Calculated properties

Calculations on defect chalcopyrite zinc thiogallate (I-4, No. 82) ([100] axis strained uniaxially by -1%) with r²SCAN yield an effective mass of electrons of 0.25 m0. With GGA-PBEsol, we obtain for orthorhombic Ga3AlP2As2 (I212121, No. 24) a ΔEf of -0.38 eV/atom. Calculations on Al2O3 (R3m) (-2% biaxial strain in the (0001) plane) with GGA-PBE yield an effective mass of electrons of 0.37 m0. Calculations on PbSiP2 (R3m) (on the lattice of PbSiAs2) with vdW-DF-C09 yield a theoretical band-gap energy of 0.44 eV. With GGA-PBEsol, we obtain for tetragonal WMo5 (P4/mmm, No. 123) ([001] axis strained uniaxially by -1.6%) an electronic density of states near the Fermi level (within about 0.2 eV) of 0.564 states/eV per atom, an E_strain of 5.275 meV per atom and a uniaxial stress σ (positive in tension) of -6.882 GPa. Calculations on CsCl-type PdIn (+3% biaxial strain parallel to (001)) with GGA-PBE yield an atomic volume of 18.4 Å³ per atom. With GGA-PBE, we obtain for KZn2Ga2 (P4/nmm) an electronic density of states near the Fermi level (within about 0.2 eV) of 0.457 states/eV per atom. With GGA-PBE, we obtain for monoclinic Sc5Al3N8 (Pm, No. 6) (-2.4% biaxial strain parallel to (001)) an E_strain of 20.48 meV per atom and an avg. in-plane stress (+ = tension) of -13.46 GPa. Calculations on orthorhombic AgGaSeS (I212121, No. 24) with r²SCAN yield a hole conductivity effective mass (directional harmonic mean) of 0.412 m0. With GGA-PBE, we obtain for tetragonal Fe2Co3Ag3 (P4mm, No. 99) ([100] axis strained uniaxially by +2.4%) (remark: doubtful) an electron spin polarization in an energy window around EF of -52.78 %. With r²SCAN, we obtain for trigonal WMoAl10 (P312, No. 149) (pressure: 4 GPa) a lattice constant a of 4.819 Å, a unit-cell parameter c of 8.757 Å, a D_calc of 5.183 g/cc, a mean distance to the closest neighbouring atom of 2.712 Å, a shortest W–neighbor distance in the first coordination shell of 2.712 Å and a longest W–neighbour distance in the first coordination sphere of 2.782 Å. With PW91, we obtain for tetragonal TaNbRu6 (P4/mmm, No. 123) a theoretical band-gap energy of 0.00 eV. Calculations on Zr3Mo3GaSn (R3) with SevenNet-l3i5 (machine-learned potential) yield a C44 of 67.41 GPa. With PBE+D3(BJ), we obtain for trigonal InGa3Te2Se2 (P3m1, No. 156) (-1.6% biaxial strain parallel to (0001)) a strain perpendicular to the (0001) plane of 0.883 %. Calculations on rhombohedral MgAl2ZrO6 (R32, No. 155) with MACE-MPA-0+D3(BJ) (machine-learned potential) yield a ΔEf of -3.18 eV/atom. Calculations on monoclinic Cd2As3I (C2/c, No. 15) with GGA-PBEsol yield a hole conductivity effective mass (directional harmonic mean) of 0.502 m0. With RPBE, we obtain for hexagonal HfZrWC (P-6m2, No. 187) ([0001] axis strained uniaxially by -2%) an electronic density of states near the Fermi level (within about 0.2 eV) of 0.874 states/eV per atom, an E_strain of 4.672 meV per atom and a uniaxial stress σ (positive in tension) of -4.711 GPa. With AM05, we obtain for MgIn (P4/mmm) (+2% biaxial strain in the (110) plane) an electronic density of states near the Fermi level (within about 0.2 eV) of 0.406 states/eV per atom, a mean Fermi velocity ⟨vF⟩ of 12.77 10⁵ m/s, an E_strain of 5.412 meV per atom and an avg. in-plane stress (+ = tension) of 1.756 GPa. With rev-vdW-DF2, we obtain for rhombohedral GeBi2Te4 (R-3m, No. 166) (+2% biaxial strain parallel to (0001)) a hole conductivity effective mass (directional harmonic mean) of 0.087 m0. Calculations on orthorhombic CuVTeSe (Pmm2, No. 25) with MACE-MPA-0 (machine-learned potential) (remark: doubtful: it relaxed to a cell whose proportions differ from the given one's by over 8%; without LO-TO splitting) yield a highest Γ-point phonon frequency of 220 cm^-1. With EAM (force field), we obtain for orthorhombic Fe2Co3Ni3 (Fmmm, No. 69) (uniaxial [010] strain of -4.5%, laterally clamped) an E_strain of 14.01 meV per atom and a uniaxial stress σ (positive in tension) of -9.124 GPa. Calculations on hexagonal CdS (cadmium(II) sulfide) (P63mc, No. 186) (same cell size and shape as CdSe) with GGA-PBE (remark: without LO-TO splitting) yield a highest Γ-point phonon frequency of 231 cm^-1. In experiments on CdS (F-43m), the highest zone-centre phonon is 246 cm⁻¹ (film, 4.1 nm, 100 K, in situ resonant Raman). With GGA-PBE, we obtain for tetragonal Ba2ZrPbO6 (P4/mmm, No. 123) an atomic volume of 15.8 Å³ per atom. Calculations on B1 lead(II) selenide ([110] axis strained uniaxially by +1.6%) with GW (G0W0 from PBE) yield a theoretical band-gap energy of 0.34 eV. When unstrained PbSe (cubic, Fm-3m) is measured, the band gap is 0.28 eV.